First-principles data

1. CuNiMn2O6 (No. 146): r²SCAN+U volume 9.6 Å³ per atom
2. perovskite-type YRh3B (No. 221): r2SCAN meta-GGA volume 14.6 Å³ per atom; vs experiment: volume = 14.44 Å³/atom (diffraction)
3. SrSbF5 (No. 57): r²SCAN+rVV10 volume 15.1 Å³ per atom; vs experiment: volume = 15.55 Å³/atom (diffraction)
4. PbNbS2 (No. 194): r2SCAN meta-GGA volume 22.1 Å³ per atom